First-principles data

Q: What does r2SCAN+rVV10 give for the (10-1) surface of Sc3Ge6SbTe12 (space group P-1)?
A: The ionization potential (IP) is 4.9 eV.

Task: estimate the r2SCAN meta-GGA result for the (011) face of NiPtGe2 (nickel platinum germanide) (space group Pmn21, No. 31) (ISPIN = 1).
Answer: surface formation energy 1.3 J/m²

Task: estimate the r2SCAN meta-GGA result for the Hf-Os-Sn compound Hf3Os4Sn (space group P4/mmm, No. 123).
Answer: B_0 238 GPa

Q: What does rev-vdW-DF2 give for MgAl2S4 (magnesium aluminum sulfide) (space group R-3m, No. 166)?
A: The theoretical smallest direct band-gap energy E_g,dir is 2.05 eV.
In experiments on MgAl2S4 (Pnma), the band gap is 4.14 eV (single crystal, 300 K, optical energy gap).

Task: estimate the r2SCAN meta-GGA result for TiAl3 (space group I4/mmm).
Answer: formation energy per atom -0.4 eV/atom
As measured, TiAl3 (γ, I4/mmm) has a formation enthalpy of -142.3 kJ/mol.

Task: estimate the r2SCAN meta-GGA result for B20 RuSi.
Answer: calculated density 8.24 g cm⁻³, energy relative to the most stable decomposition products -77 meV per atom and cohesive energy E_c 6.13 eV/atom
Experimentally, it has a density of 8.25 g/cm³ (FeSi type).

Task: estimate the r2SCAN+rVV10 result for the Cs-Pd-In compound Cs3Pd3In5 (space group P-6m2, No. 187).
Answer: net magnetic moment μ 0.0 μB per atom

Task: estimate the r2SCAN meta-GGA result for the Mg-Rh-Sn compound MgRhSn2 (space group C2/m, No. 12).
Answer: volume 22 Å³/atom

Q: What does r2SCAN+rVV10 give for Ag3NbS4 (space group P-43n)?
A: The net magnetic moment μ is 0.0 μB per atom.

Q: What does vdW-DF3-opt2 give for beta-SnSe (space group Cmcm)?
A: The volume is 27 Å³/atom.
Experimentally, SnSe (Fm-3m) has a volume of 27.27 Å³/atom (diffraction).

Task: estimate the r2SCAN+rVV10 result for CuBTe (space group Fm-3, No. 202).
Answer: calculated density 5.03 g cm⁻³, energy relative to the most stable decomposition products 249 meV per atom, cohesive energy E_c 4.11 eV/atom and Fermi-level density of states 0.37 per eV per atom

Q: What does r2SCAN meta-GGA give for a neutral Ni vacancy in V-W-Ni-Pt compound VW2Ni4Pt2 (space group Immm, No. 71)?
A: The vacancy-induced change in total magnetic moment is 0.00 Bohr magnetons.

Q: What does r2SCAN+rVV10 give for NbCl4 (niobium chloride) (space group I4/mmm, No. 139)?
A: The calculated density is 2.88 g cm⁻³, the energy relative to the most stable decomposition products is 88 meV per atom and the cohesive energy E_c is 3.93 eV/atom.
As measured, NbCl4 (monoclinic, C2/m) has a density of 3.2 g/cm³ (298 K).

Q: What does HSE06 hybrid DFT give for a neutral O vacancy in InAs2O6 (space group Cc, No. 9) (O-rich)?
A: The formation energy E_f is 1.4 eV.

Task: estimate the an optimally tuned hybrid (PBE-based) result for Cu3PSe3S (space group Cm, No. 8).
Answer: tuned short-range Fock exchange fraction α 25.2 % and spatial spread of the Wannier orbital on which the hybrid functional is tuned 3.15 Å²

Q: What does r2SCAN+rVV10 give for orthorhombic PdSe2(001)?
A: The surface formation energy is 0.2 J/m².